Computed values

HSE06 predicts that ordered MgBe₃Te₁.₅Se₂.₅ (P1) has a calculated E_gap of 3.47 eV. HSE06 predicts that CsPt3In5Ga (P-3m1) has a calculated E_gap of 0.00 eV. HSE06 predicts that NaMgWN₃ (Pca2₁) has a calculated E_gap of 3.61 eV. HSE06 with spin-orbit coupling gives skippenite (Bi₂TeSe₂) a calculated E_gap of 0.40 eV. In experiments on Bi2TeSe2 (alloy, R-3m), the band gap is 0.25 eV (ARPES at 10-80 K). r2SCAN gives CsZr4N5 (R-3m) a calculated E_gap of 0.00 eV. HSE06 gives SrTe₂O₇ (P2/c) a calculated E_gap of 3.49 eV. HSE06 gives Hg₂OCl₂ (P2₁/c) a calculated E_gap of 1.96 eV. HSE06 gives Cs₂PtTe₃ (P2₁/m) a calculated E_gap of 1.48 eV. HSE06 gives InOF (Pmmn) a calculated E_gap of 3.01 eV. r2SCAN+rVV10 predicts that CuNbF₈ (P2₁/c) has a calculated E_gap of 1.90 eV. r2SCAN+U gives Cr₂Mo₃O₁₂ (R-3) a calculated E_gap of 3.00 eV. HSE06 gives Zn₂Ti₃O₈ (R-3m) a calculated E_gap of 3.91 eV. r2SCAN predicts that Bi₂Mo₃O₁₂ (Pbcn) has a calculated E_gap of 3.57 eV. Experiment gives Bi2Mo3O12 (P21/c) a band gap of 2.88 eV. HSE06 gives K₁₇CuC₁₈O₁₈N₁₈ (C2) a calculated E_gap of 5.17 eV. HSE06 gives Gd2Si2O7 (Pnma) a calculated E_gap of 6.91 eV. HSE06 predicts that Cs₂UO₄ (I4/mmm) has a calculated E_gap of 3.65 eV. HSE06+D3 gives KMgAs (P4/nmm) a calculated E_gap of 2.29 eV. HSE06 gives Zr₄In₂N (I4₁/amd) a calculated E_gap of 0.00 eV. r2SCAN predicts that Ca₆Cu₂₂In (Fm-3m) has a calculated E_gap of 0.00 eV. HSE06 gives ordered In₁.₅Ga₀.₅O₃ (R3) a calculated E_gap of 3.06 eV. HSEsol predicts that Ba₁₄Ag₁₃ZnSiSb₁₃ (P-6) has a calculated E_gap of 0.40 eV. PBE0 predicts that LiLa₂LuSi₂O₈F₂ (P2₁) has a calculated E_gap of 7.36 eV. HSE06 predicts that Bi₂GeO₅ (Cmc2₁) has a calculated E_gap of 3.87 eV. Experimentally, Bi2GeO5 (orthorhombic, Cmc21) has an optical gap of 3.35 eV (powder, nanostructure, from absorption edge near 370 nm, nanosheet microflowers, UV-vis diffuse reflectance). r2SCANh predicts that PtTa₇Nb₇WO₄₀ (Cm) has a calculated E_gap of 3.22 eV. HSE06 gives Mn₃Sc₂Te₃O₁₈ (R32) a calculated E_gap of 3.94 eV. HSE06 gives KNbTeO₆ (P4₁) a calculated E_gap of 3.75 eV. HSE06 predicts that YTaN₂ (P6₃/mmc) has a calculated E_gap of 0.00 eV. r2SCAN predicts that ordered MgIn₀.₂₅Ga₁.₇₅Te₄ (P1) has a calculated E_gap of 1.45 eV. HSE06 predicts that CsSiF₅ (R3m) has a calculated E_gap of 7.89 eV. HSE06 predicts that CaCu₂O₄ (Ccce) has a calculated E_gap of 2.38 eV. HSE06 predicts that ordered CsMg₀.₅Zn₀.₅As (P-4m2) has a calculated E_gap of 1.20 eV. r2SCAN gives Ca15Pd(O2)16 (I4/mmm) a calculated E_gap of 0.58 eV.